Simulation summary

At the GGA-PBE level, ZnCa3F8 (#65) (-3.6% isotropic strain within the (100) plane) shows an energy relative to the unstrained cell of 22.58 meV/atom and a mean in-plane stress, positive in tension of -7.019 GPa.
At the HSE level, GaAgCs2F6 (#225) shows a calculated band gap of 4.68 eV.
According to PBE+D3(BJ), AlBNAs (#187) (+1% isotropic strain within the (0001) plane) has a hole mass (harmonic mean over directions) of 1.012 m_e, an energy relative to the unstrained cell of 4.928 meV/atom and a mean in-plane stress, positive in tension of 5.148 GPa.
According to r²SCAN, VCrAgO4 (#63) has a largest spin moment on one atom of 3.580 μB.
At the GGA-PBEsol level, PtNiSi2 (Pmn21) shows a calculated band gap of 0.00 eV.
At the HSE06@PBE level, TlO4Cl (#216) shows a calculated band gap of 6.22 eV.
At the PBE+D3(BJ) level, Ga4As3P (#215) (at the lattice parameters of In4As3P) (remark: doubtful; without LO-TO splitting) shows a highest zone-center phonon of 241 cm-1.
According to GGA-PBEsol, ZrHf2C3 (#12) has a volume of 12.4 Å³/atom.
According to PW91, AlTaO4 (P-4m2) has a calculated smallest direct gap of 2.973 eV.
According to GGA-PBE, rock-salt NbC (Fm-3m) has a bulk modulus of 302 GPa. As measured, it has a bulk modulus of 281 GPa (powder, synchrotron X-ray diffraction in a diamond anvil cell to 38 GPa).
At the GGA-PBEsol level, Sn2Au3Ag3 (#160) shows a density of states within about 0.2 eV of the Fermi level of 0.272 states/eV per atom.
According to r²SCAN+rVV10, ReWS3Se (#8) (remark: doubtful: it includes the strain energy of another functional's geometry) has a formation energy of -0.59 eV/atom.